DFT results

SnTi<sub>3</sub>O<sub>8</sub> [Pm, #6]; B3LYP; net spin moment 0.00 Bohr magnetons per atom
ZnCdAs<sub>4</sub>(311) surface [F222, #22]; r²SCAN+rVV10; surface energy 0.67 J m-2
Al<sub>12</sub>Mg<sub>12</sub>YLi<sub>4</sub> [I-43m, #217]; DFT-r2SCAN; ΔH<sub>f</sub> -0.12 eV per atom
VTiGeSi<sub>3</sub> [P3<sub>1</sub>12, #151]; DFT-r2SCAN; ΔH<sub>f</sub> -0.41 eV per atom
scandium orthoniobate [I4<sub>1</sub>/a, #88]; DFT-HSE06; calculated E<sub>g</sub>^dir 3.63 eV; density ρ 4.73 g cm⁻³; E<sub>hull</sub> (compound itself excluded from the hull) 37 meV atom⁻¹; vs measured: ScNbO4 (monoclinic wolframite-type, P2/c): band gap 4.8 eV (powder, UV-vis diffuse reflectance)
AlBeSr<sub>2</sub> [R3m, #160]; DFT (LDA); average volume per atom 31.0 A^3/atom
3R-tantalum disulphide; vdW-DF-cx; ΔH<sub>f</sub> -1.13 eV per atom; vs measured: TaS2 (P63/mmc): formation enthalpy -354 kJ/mol (powder, Kubaschewski's thermochemical tables)
Zn<sub>4</sub>MgTe<sub>5</sub>(130) surface [I-4, #82]; DFT-r2SCAN; surface energy 0.39 J m-2
monoclinic barium iridium trioxide [C2/m, #12]; DFT-r2SCAN (remark: the magnetic order is undecided); maximum local magnetic moment 0.29 μB; net magnetization 0.00 T; spin polarization ratio at the Fermi energy (absolute value) 0.00 %; energy of the lowest non-ferromagnetic order relative to the ferromagnetic state -1 meV per magnetic atom; vs measured: net moment 0.006 μB/atom (a weak ferromagnet's, saturated only at 20 T, at 5 K)
Ba3TiO5 [Amm2]; DFT-r2SCAN; bulk modulus B 90 GPa
Mg2HgTe3 [I-4m2]; r²SCAN+rVV10; net spin moment 0.00 Bohr magnetons per atom
3R-RhCuO<sub>2</sub>, temperature: 300; DFT-r2SCAN; κ<sub>ph</sub> ∥ c (300 K, BTE, r2SCAN) 77.26 W/m-K; r2SCAN gain in phonon thermal conductivity at 300 K with all elements monoisotopic 2.9 %
Mg2RhPdIn2 [P-4m2], (100) surface; DFT-r2SCAN; WF 3.84 eV
C2KN4Sc [No. 60], temperature: 300; Boltzmann equation in PET-MAD, on a structure that the potential relaxed and DFT didn't; direction-averaged lattice thermal conductivity at 300 K from the phonon BTE with a machine-learning interatomic potential 1.75 W/m-K; κ<sub>L</sub> along the highest-κ<sub>L</sub> direction (BTE, MLIP, 300 K) 2.09 W/m-K; lattice contribution to the thermal conductivity at 300 K, minimized over direction (Boltzmann equation, ML interatomic potential) 1.52 W/m-K; ratio of largest to smallest principal lattice thermal conductivity at 300 K from the phonon Boltzmann equation with a machine-learnt potential 1.37; isotopically pure mean κ<sub>L</sub> at 300 K (MLIP, BTE) 1.75 W/m-K; MLIP-predicted mean relative line width of the phonon modes at 300 K from the Peierls-Boltzmann equation 4.92 %
Ti<sub>4</sub>La<sub>2</sub>O<sub>11</sub> [P6<sub>3</sub>, #173]; DFT-r2SCAN; calculated band gap 3.03 eV
Cd<sub>2</sub>Cs<sub>4</sub>GeSiTe<sub>8</sub>(214) surface [Pca2<sub>1</sub>, #29]; r²SCAN+rVV10; surface energy 0.35 J m-2
Al<sub>4</sub>Co<sub>2</sub>O<sub>9</sub> [P-3c1, #165], temperature: 300, mass of: Co, mass: 69.7; Boltzmann equation in r²SCAN, with Co's mass set to 69.7; directionally averaged κ<sub>L</sub> at 300 K from the r2SCAN phonon BTE with one element's mass altered 32.08 W/m-K; phonon thermal conductivity κ<sub>ph</sub> in the highest-κ direction at 300 K, from the Boltzmann equation with r2SCAN and a modified mass for one element 32.16 W/m-K; minimum over directions of the lattice thermal conductivity κ<sub>l</sub> at 300 K from r2SCAN Boltzmann transport with mass substitution on one element 31.92 W/m-K; κ<sub>L</sub>,max/κ<sub>L</sub>,min at 300 K (r²SCAN, BTE, mass of one element modified) 1.01; κ<sub>lat</sub> (avg., isotopically pure, 300 K, r2SCAN-BTE, mass of one element modified) 32.35 W/m-K; mean fractional linewidth ⟨Γ/ω⟩ at T = 300 K from the phonon BTE (r2SCAN, one element assigned a different mass) 0.50 %
ZrTiO4 [P21]; DD-r²SCANH with spin-orbit coupling; DD-r2SCANH minimum direct gap minus fundamental gap 0.03 eV
hydrogen bromide [Pnma, #62]; r²SCAN+D4; ΔH<sub>f</sub> -0.27 eV per atom
Zn<sub>4</sub>SiO<sub>6</sub> [I-42d, #122]; DFT-HSE06; calculated E<sub>g</sub>^dir 3.79 eV; density ρ 4.79 g cm⁻³; E<sub>hull</sub> (compound itself excluded from the hull) 45 meV atom⁻¹
CuS2 [Pa-3]; DFT-PBEsol; density ρ 4.56 g cm⁻³; E<sub>hull</sub> (compound itself excluded from the hull) -23 meV atom⁻¹; DOS at the Fermi level 0.49 per eV per atom; vs measured: density 4.24 g/cm³ (pyrite type)
NiFe<sub>3</sub> [P4/mmm, #123]; DFT-r2SCAN; E<sub>hull</sub> (compound itself excluded from the hull) 27 meV atom⁻¹; E<sub>coh</sub> per atom 4.69 eV per atom; DOS at the Fermi level 0.78 per eV per atom
Al<sub>4</sub>RhSrGe<sub>2</sub> [P4/mmm, #123]; DFT-r2SCAN; bulk modulus B 88 GPa
TlAuS [P42/nmc]; DFT-r2SCAN; density ρ 8.73 g cm⁻³; E<sub>hull</sub> (compound itself excluded from the hull) 39 meV atom⁻¹; E<sub>coh</sub> per atom 3.12 eV per atom